We ran r²SCAN+rVV10 on Pt1 Se2 Tl2 (No. 55) and found that its magnetic moment is 0.00 μB per atom.

We ran r²SCAN on Cu1 Pd2 Sn1 (No. 123) and found that its width of the hyperbolic range of photon energy is 0.00 eV, its chroma C* is 5, its lightness L* is 81, its redness a* is 0.00, its yellowness b* is 5 and its least plasma energy over polarisations is 5.67 eV.

We ran r²SCAN+rVV10 on NiAs-type ScTe (No. 194) and found that its ratio of the second-greatest to the greatest of the three principal plasma energies is 0.71, its share of sunlight that a flat surface absorbs is 58 %, its transmittance of daylight through a film 10 nm thick is 63 %, its plasmonic quality −ε1/ε2 at 1064 nm is 0.36, its reflectance at 1064 nm is 58 % and its contrast of the reflectance between polarisations at 1064 nm is 1 points.

We ran r²SCAN+rVV10 on Ag1 Cu1 In2 Te4 (No. 121) (element: Cu) and found that its lowest frequency by r2SCAN with dispersion forces among the optical phonons at the zone's centre and the waves that double the cell is 27 cm⁻¹.

When Bi1 Na1 Te2 (No. 227) is calculated with HSE, the calculated least direct gap is 1.99 eV.

When Hg1 Zn2 (110) (No. 63) is calculated with r²SCAN+rVV10 (remark: perhaps lowered by a distortion), the surface energy is 0.82 J/m².

We ran r²SCAN+U on Cs3 Ni1 O4 (No. 2) (remark: the magnetic order is undecided) and found that its largest atomic moment is 0.83 μB, its magnetisation is 0.06 T and its lead of parallel spins over the best other order is 0.0 meV per magnetic atom.

We ran HSE on As4 Cu1 Ga1 Ge1 Si1 (No. 82) and found that its calculated band gap is 1.07 eV.

When Ge2 Nb1 (No. 70) (spin-orbit: if heavy) is calculated with isotropic Eliashberg theory in r²SCAN, the superconducting temperature by isotropic Eliashberg theory is 1.0 K. As measured, Ge2 Nb1 (P6222) has a superconducting temperature of 2 K (roughly, by heat capacity, on a single crystal).

We ran r²SCAN on NdGd3Ge4O14 (R-3m) and found that its lowest optical vibration at Γ is 51 cm⁻¹.

We ran HSE on Br4 H4 Li1 N1 Zn1 (No. 33) and found that its calculated least direct gap is 5.28 eV.

We ran perturbation theory (r²SCAN) on As1 Cd1 P1 Zn1 (No. 19) (temperature: 600, bands: hse06, carriers: holes, doping: 19) and found that its electronic permittivity, as AMSET was given it is 15.4.

We ran r²SCAN+rVV10 on Pt1 S2 (No. 227) and found that its hole mass in the heaviest direction is 2.03 mₑ, its holes' distance to the next band at their edge is 0.49 eV, its holes' least distance to the next band, among the states near their edge is 0.00 eV and its distance from the holes' edge to the other spin's is 0.00 eV.

We ran HSE on B2 F2 O7 P2 (No. 5) and found that its calculated band gap is 9.38 eV.

We ran r²SCAN on Cu3 Mg2 Zn1 (No. 166) and found that its calculated band gap is 0.00 eV.

When GaAlB2O6 (P21/c) is calculated with r²SCAN, the magnetic moment is 0.00 μB per atom.

When N3 O1 Y4 (No. 221) is calculated with r²SCAN, the least plasma energy over polarisations is 4.41 eV, the ratio of the second-greatest to the greatest of the three principal plasma energies is 1, the share of sunlight that a flat surface absorbs is 50 %, the transmittance of daylight through a film 200 nm thick is 41 %, the plasmonic quality −ε1/ε2 at 555 nm is 0.00 and the reflectance at 555 nm is 6 %.

We ran r²SCAN+rVV10 on Mg1 Te3 Zn1 (No. 62) and found that its magnetic moment is 0.00 μB per atom.

We ran r²SCAN on Ge1 N4 Ti1 Zn2 (230) (No. 7) (remark: may be polar) and found that its surface energy is 1.82 J/m².

When Cu1 Ge1 Rb1 S3 (No. 103) is calculated with HSE, the calculated least direct gap is 2.94 eV, the density is 3.26 g/cm³ and the energy above competing phases is 16 meV/atom.

When Rb3 Re4 Te10 Tl1 (No. 146) is calculated with r²SCAN+rVV10, the volume is 35.7 Å³ per atom.

When the (001) surface of TiPt4Zn2Al (P4/mmm) is calculated with GGA-PBEsol, the work function is 4.24 eV.

We ran GW (G0W0 from r²SCAN) on Ga1 N1 (No. 226) (start: r²SCAN) and found that its calculated band gap is 3.67 eV. Experimentally, Ga1 N1 (P63mc) has a band gap of 3.4 eV (bulk).

When Ni1 Pd3 (No. 139) is calculated with r²SCAN, the density is 11.20 g/cm³, the energy above competing phases is 44 meV/atom, the cohesive energy is 4.22 eV/atom and the states at Fermi level is 1.07 per eV per atom.